First-principles data

| Compound | Space group | Case | Functional | Result | expt. |
|---|---|---|---|---|---|
| ZnCdBr4 | - | 2D sheet | rSCAN | electron affinity 3.5 eV | - |
| alpha-GeS | - | - | rev-vdW-DF2 | hole mass (harmonic mean over directions) 0.526 m_e | hole mass = 2.44 m_e (orthorhombic layered, along c, 77 K, ARPES) |
| HfTe5 | - | sheet, -1.5% biaxial strain in its plane | DFT (PBE) | work function 4.3 eV | - |
| Ni2CoMn | Pmmm | -4.5% uniaxial strain along [001] | CHGNet 0.3.0 (machine-learned potential) | volume 11 Å³ per atom | - |